[HSE06@PBE] MgZnO2 (P3m1, no. 156), ε_biax = +2% in the (0001) plane: calculated smallest direct gap = 3.561 eV; vs experiment: MgZnO2 (alloy, P63mc): band gap = 4.5 eV (film)
[LDA] FeB-type HfSi (Pnma), +2% uniaxial strain along [100], other dimensions held: density of states within about 0.2 eV of the Fermi level = 0.242 states/eV per atom
[LDA] S2SiO6 (P21/c, no. 14): density = 2.966 g/cm³, mean distance to the nearest neighbour = 1.571 Å, lattice constant a = 4.753 Å, lattice constant b = 6.404 Å, lattice constant c = 8.355 Å, β of the conventional cell = 124.0 °
[LDA] Pd3Cu3Sn2 (Pmm2): density of states within about 0.2 eV of the Fermi level = 0.353 states/eV per atom
[EAM (force field)] Fe7Pt8Pd (Cmmm, no. 65): shear modulus (Hill average) = 61.86 GPa, Young's modulus (Hill average) = 170.0 GPa, Poisson's ratio (Hill average) = 0.374, longitudinal speed of sound in a polycrystal = 4.340 km/s, transverse speed of sound in a polycrystal = 1.947 km/s, elastic Debye temperature = 277.4 K
[LDA] MgBi2TiO6 (R3, no. 146), ε_biax = -0.8% in the (0001) plane: lattice constant a = 5.479 Å, lattice constant c = 13.73 Å, density = 8.183 g/cm³, mean distance to the nearest neighbour = 2.014 Å, shortest distance from O to its first shell of neighbours = 1.877 Å, longest distance from O to its first shell of neighbours = 2.367 Å
[PBE+U] Mn2SWO7 (P21, no. 4): net moment = 0.00 μB/atom
[PBEsol] Fe2Au3Ni3 (Pmmm, no. 47): density of states within about 0.2 eV of the Fermi level = 1.248 states/eV per atom, spin polarisation near the Fermi level = -74.61 %, largest spin moment on one atom = 2.945 μB